Computed values

At the vdW-DF2 level, rhombohedral Bi2Se3 [R-3m] shows an elastic stiffness coefficient c33 of 27.3 GPa, an elastic stiffness coefficient c44 of 12.1 GPa and an elastic stiffness coefficient c66 of 23.9 GPa.
According to LDA, NaAsSe2 [Pbca] has a cell length a of 5.661 Å, a cell length b of 23.422 Å and a c lattice constant of 11.496 Å. In experiments on it, a = 5.83, b = 24.27, c = 11.82 Å (diffraction, on the paper's own axes).